Computed values

Compound & Symmetry & Method & Result & measured \\
\hline
ordered In$_{0.5}$Al$_{0.5}$N & #156 & PBEsol & C$_{33}$ 310.2 GPa; C$_{44}$ 59.51 GPa; Poisson's ratio ν$_H$ in the Hill approximation 0.306; Vickers hardness predicted by an empirical model 10.89 GPa; polycrystalline longitudinal sound velocity 6.869 km/s; polycrystalline shear wave velocity 3.633 km/s & - \\
D019 Co$_3$W & #194 & PET-OMat-S (machine-learned potential) & volume 12 Å^3/atom & volume = 11.69 Å³/atom (diffraction) \\